Simulation summary

PBEsol on HSE06 bands+SOC run on C3 Si2 Ti1 (P3m1) (remark: doubtful) finished: mean mobility of electrons over crystal directions at 300 K = 120.7 cm² V⁻¹ s⁻¹, basal-plane electron mobility at 300 K = 180.3 cm² V⁻¹ s⁻¹, c-axis electron mobility μn (300 K) = 1.516 cm² V⁻¹ s⁻¹, average electron mobility perpendicular to the stress at 300 K = 180.3 cm² V⁻¹ s⁻¹
PET-OMAD-S (machine-learned potential) run on half-Heusler LiCaP (F-43m) finished: Hill shear modulus = 15.23 GPa, aggregate Young's modulus Y (VRH) = 41.04 GPa, stiffness matrix element C11 = 81.70 GPa, stiffness matrix element C12 = 26.52 GPa, stiffness matrix element C44 = 10.00 GPa, Poisson's ratio (Voigt–Reuss–Hill average) = 0.348
WC run on Au2 Ca1 Sc1 Ta1 (I-4m2) finished: formation energy = -0.20 eV/atom
LDA run on C1 Mg1 N2 (R-3m), -2% biaxial strain parallel to (0001) finished: E_strained − E_unstrained = 5.183 meV/atom, average in-plane stress (σxx + σyy)/2 (tensile > 0) = -4.093 GPa
r2SCAN run on ordered Hf0.5Zr0.5PtGa2 (Amm2), P = 12 GPa finished: longest Zr–neighbour distance in the first coordination sphere = 3.480 Å, relative volume variation = -6.371 %
HSE06 run on H4 Li4 O1 S3 (Pm) finished: mean O NN distance = 0.965 Å, mean S NN distance = 1.341 Å
MACE-MPA-0 (machine-learned potential) run on C1 Ge3 Si3 Zr1 (R3m) finished: formation energy = 0.05 eV/atom
r2SCAN run on ordered In0.6Al0.4P0.4Sb0.6 (R3m), in the In3Al2As2Sb3 lattice (remark: without LO-TO splitting) finished: maximum zone-center phonon frequency (no LO-TO splitting) = 404 cm-1
PET-OMAD-S (machine-learned potential) run on ordered LiTa0.5Nb0.5O3 (R3) finished: K0 = 120 GPa
r2SCAN run on Ag1 Au1 Pt2 (P2/m), +1% biaxial strain parallel to (001) finished: lattice constant a = 4.910 Å, cell length b = 2.831 Å, cell parameter along the c axis = 4.966 Å, crystal density = 17.69 g/cc, average nearest-neighbor distance = 2.831 Å, d_min(Ag–first shell) = 2.831 Å
MACE-MPA-0 (machine-learned potential) run on B1 Bi1 S4 Sr1 (C2/m) finished: atomic volume = 24.0 Å³ per atom
r2SCAN run on Ge1 Nb1 Ni6 (P-6m2) finished: calculated band-gap energy = 0.00 eV
HSE06 run on ordered Mg0.25Zn0.75O (I-42m), [100] axis strained uniaxially by +0.5% finished: calculated lowest direct bandgap = 3.045 eV; vs experimental value: Mg0.25Zn0.75O (alloy, P63mc): band gap 3.83 eV (film, optical absorption)
WC run on LaNiSb (F-43m) finished: directionally averaged hole effective mass (harmonic mean) = 0.270 m0
r2SCAN run on As3 Bi1 Se4 Zr4 (Cm) finished: mean nearest-neighbour (NN) distance of arsenic for a coordination number of 6 = 2.809 Å, mean nearest-neighbour (NN) distance of bismuth for a coordination number of 6 = 2.935 Å
PET-MAD-S 1.6 (machine-learned potential) run on TaNi2Al (Fm-3m), +1% biaxial strain in the (001) plane finished: min. optical phonon freq. at Γ (imag. as negative) = 115.6 cm-1
PBEsol+SOC run on Al1 V2 Zn5 (C222) (remark: doubtful: the cell and its end members may not have kept one structure) finished: excess enthalpy over a mechanical mixture of I4/mmm VAl3 and I4/mmm VZn3 = 22.91 meV/atom
r2SCAN run on F6 Hf1 In1 Na1 (P312) finished: atomic volume = 18.4 Å³ per atom
r2SCAN run on Y2RhSi (Amm2) finished: formation energy = -0.91 eV/atom
PET-MAD-S 1.6 (machine-learned potential) run on Ag1 K1 Se1 (P4/nmm) finished: atomic volume = 26.2 Å³ per atom; vs experimental value: volume 25.84 Å³/atom (diffraction)
LDA (VWN) run on Si1 Ti3 Zn2 (P4/mmm), in the Ti3Zn2Ga lattice finished: density of states within about 0.2 eV of the Fermi energy = 1.006 states/eV per atom
HSE06 run on LiCaBr3 (R3c) finished: formation energy = -2.04 eV/atom
r2SCAN run on ordered In0.6Ga0.4As0.4Sb0.6 (R3m) finished: min. optical phonon freq. at Γ (imag. as negative) = 29.15 cm-1
WC run on Cs2 F6 Ge1 (Fm-3m) finished: calculated band-gap energy = 6.45 eV
LDA run on ordered MgSn0.5Ge0.5As2 (I-4) finished: atomic volume = 25.4 Å³ per atom
PBEsol run on Ge1 La1 Rh1 (I4_1md) (remark: doubtful) finished: electrical resistivity at 300 K = 226.2 micro-ohm cm
PET-OMat-S (machine-learned potential) run on Hf1 Pd1 Zr2 (P4/mmm) finished: stiffness matrix element C44 = 64.34 GPa, Poisson's ratio (Voigt–Reuss–Hill average) = 0.343, vL (polycrystal) = 4.198 km s⁻¹, speed of sound (shear waves, polycrystal) = 2.052 km s⁻¹, Debye temperature (elastic) = 250.4 K
HSE06 run on MoNi3 (Pm-3n) finished: calculated band-gap energy = 0.00 eV
PET-MAD-S 1.6 (machine-learned potential) run on Br1 Ca1 N1 Sr1 (P6_3mc) finished: stiffness matrix element C44 = 31.53 GPa, Poisson's ratio (Voigt–Reuss–Hill average) = 0.224, vL (polycrystal) = 4.926 km s⁻¹, speed of sound (shear waves, polycrystal) = 2.936 km s⁻¹, Debye temperature (elastic) = 342.9 K
MACE-MPA-0 (machine-learned potential) run on Ir2 Pt1 Sc4 (R-3m) finished: Hill shear modulus = 46.15 GPa, aggregate Young's modulus Y (VRH) = 123.2 GPa, stiffness matrix element C11 = 186.3 GPa, stiffness matrix element C12 = 98.12 GPa, stiffness matrix element C13 = 97.74 GPa, stiffness matrix element C33 = 162.0 GPa
HSE06 run on ordered Zr0.5Ti0.5Si (P2_1/m) finished: calculated band-gap energy = 0.00 eV
PBEsol run on ordered Ge3.5Si2.5C (R3m) finished: density of states within about 0.4 eV of the Fermi energy = 0.127 states/eV per atom, Hill shear modulus = 54.80 GPa, aggregate Young's modulus Y (VRH) = 136.6 GPa, stiffness matrix element C11 = 153.1 GPa, stiffness matrix element C12 = 54.39 GPa, stiffness matrix element C13 = 45.51 GPa